First-principles data

formula  space group  system  measured  functional  remark  result
PdTe5  No. 10  -  -  PET-OMat-S (machine-learned potential)  -  ΔEf -0.16 eV atom⁻¹
Mn3O6W  No. 148  -  -  AK13  not the ground state  strong-absorption edge at α = 10 × 10⁴ cm⁻¹ 1.638 eV; spectral reflectance at 589 nm 23.34 %; RI at 589 nm 2.401; 589 nm extinction coefficient 0.981; RI at 193 nm 2.105; 193 nm extinction coefficient 0.826
AgZnZr4  No. 123  -  -  BEEF-vdW  -  electronic DOS in a window of about ±0.2 eV centered on the Fermi energy 0.862 states/eV per atom
MgRh2Si  P4/mmm  neutral Rh-on-Mg antisite, 32-atom cell  -  r2SCAN  doubtful: the result may have an error that comes from the set-up or the analysis  mean outward displacement of first-shell atoms from the defect site 0.004 Å
Pt8V  No. 139  -  -  r2SCAN  -  electronic DOS in a window of about ±0.2 eV centered on the Fermi energy 0.988 states/eV per atom
ordered CoAl0.5Ga1.5  No. 224  -  -  HSE06  doubtful: it includes the strain energy of another functional's geometry  ΔEf 0.00 eV atom⁻¹
Ti5NbAl2C4  P3m1  neutral Nb vacancy, 48-atom cell, from the pure elements  -  LDA  doubtful: it includes the strain energy of another functional's geometry  defect formation energy 5.27 eV
Co3CuGe4Y2  No. 115  neutral B at an interstitial site (B_i), 30-atom simulation cell  -  PBEsol  -  maximum host-atom displacement 0.366 Å
Co3CuS4Y8  No. 8  -  -  PBEsol  -  electronic DOS in a window of about ±0.4 eV centered on the Fermi energy 0.670 states/eV per atom; Y2CuS–Y2CoS mixing energy (Cmcm endmembers as reference) 2.569 meV atom⁻¹
FeIr4ZnGa2  P4/mmm  neutral Ir-on-Ga antisite (site 1 of 2), 32-atom cell, from the pure elements  -  optPBE-vdW  doubtful: it includes the strain energy of another functional's geometry  defect formation energy 1.94 eV
FeNb2O6  No. 12  -  FeNb2O6 (Pbcn): volume = 11.47 Å³/atom (diffraction)  HSE06  -  volume 12.4 Å³ per atom
Ag2SrTe2(001) surface  No. 15  thickness t = 10.1 Å  -  HSE06  -  calculated direct gap Eg,dir 2.322 eV
Mg2OS  No. 59  As substitutional on S (As_S), sublattice concentration 1/8  -  PBEsol+D3(BJ)  doubtful: it includes the strain energy of another functional's geometry  energy of substitution 3.57 eV
CePd2Si2  I4/mmm  (100) surface, 6.2 Å film  -  r2SCAN  -  electronic DOS in a window of about ±0.2 eV centered on the Fermi energy 0.778 states/eV per atom; spin polarization around the Fermi energy 16.79 %; max. atomic spin moment ms 1.051 μB
O6Ti2U(110) surface  No. 12  thickness t = 3.4 Å  -  HISS  -  ionization potential (IP) 6.48 eV
CuFeNiPd8  No. 8  -  -  HSE06  -  electronic DOS in a window of about ±0.4 eV centered on the Fermi energy 0.388 states/eV per atom; spin polarization around the Fermi energy -47.16 %; max. atomic spin moment ms 3.866 μB